- Ti2Ga in P63/mmc: r2SCAN meta-GGA volume 16 Å³ per atom [experimental value: volume 16.15 Å³/atom (diffraction)]
- Rb3Co4O8 in P-4: r²SCAN+U volume 17 Å³ per atom
- CaF2-type PtGa2: DFT (PBE) volume 18 Å³ per atom [experimental value: volume 17.21 Å³/atom (diffraction)]
- Ti2Mo in I4/mmm: r2SCAN meta-GGA volume 17 Å³ per atom
- CsAu4Sb2 in Pbam: r²SCAN+rVV10 volume 27 Å³ per atom
- Pb2GeSiO6 in P21/m: r2SCAN meta-GGA volume 16 Å³ per atom
- CdB2O3F2 in P31m: r²SCAN+D4 volume 9 Å³ per atom
- LaHS in P63/mmc: r²SCAN+rVV10 volume 18 Å³ per atom
- Sm3AgSiS7 in P63: r2SCAN meta-GGA volume 21 Å³ per atom
- LiCoNiSi in F-43m, spin-unpolarized: r2SCAN meta-GGA volume 10 Å³ per atom
- LaVTeO6 in P-421m: r²SCAN+rVV10 volume 14 Å³ per atom
- Gd5NiPb3 in P63/mcm: r2SCAN meta-GGA volume 28 Å³ per atom
- BaAsBr in Pnma: DFT (PBE) volume 32 Å³ per atom
- LiPb2FeO4 in C2: r²SCAN+U volume 15 Å³ per atom
- Re3Ni4Ir in P-6m2: r2SCAN meta-GGA volume 13 Å³ per atom
- BiTe2O5Cl in P4/mmm: r²SCAN+rVV10 volume 14 Å³ per atom
- Na2UF8 in I4/mmm: r2SCAN meta-GGA volume 14 Å³ per atom
- KFeTe2 in C2/m: r2SCAN meta-GGA volume 35 Å³ per atom
- LiNdS2 in Pmma: r2SCAN meta-GGA volume 23 Å³ per atom
- LuIrAs in P-62m: r2SCAN meta-GGA volume 17 Å³ per atom
- vacancy-ordered double perovskite cesium titanium iodide: DFT (PBE) volume 46 Å³ per atom
- TbHfF7 in P21/m: DFT (PBE) volume 16 Å³ per atom
- tungsten carbide (WC) in P63/mmc, spin-unpolarized: r2SCAN meta-GGA volume 10 Å³ per atom [experimental value: WC (P-6m2): volume 10.38 Å³/atom (300 K, diffraction)]
- lanthanum magnesium titanate (La2MgTiO6) in P21/c: r2SCAN meta-GGA volume 12 Å³ per atom [experimental value: volume 12.10 Å³/atom (diffraction)]
- Cs2MgI3Br in Immm: r2SCAN meta-GGA volume 44 Å³ per atom
- KNiPO4·H2O in Pmn21: r²SCAN+U volume 11 Å³ per atom
- Ta2V3Be in P63/mmc: r2SCAN meta-GGA volume 14 Å³ per atom
- Rb3Li2Mn3O8 in C2/m: r²SCAN+U volume 17 Å³ per atom
- LuAgOSe in Pmmn: r²SCAN+D4 volume 20 Å³ per atom
- lanthanum vanadate (LaVO4) in P3121: r2SCAN meta-GGA volume 18 Å³ per atom [experimental value: LaVO4 (P21/c): volume 13.90 Å³/atom (293 K, diffraction)]
- UMnAl in Imma: r2SCAN meta-GGA volume 17 Å³ per atom
- NaAu3Ga2 in P6/mmm: DFT (PBE) volume 21 Å³ per atom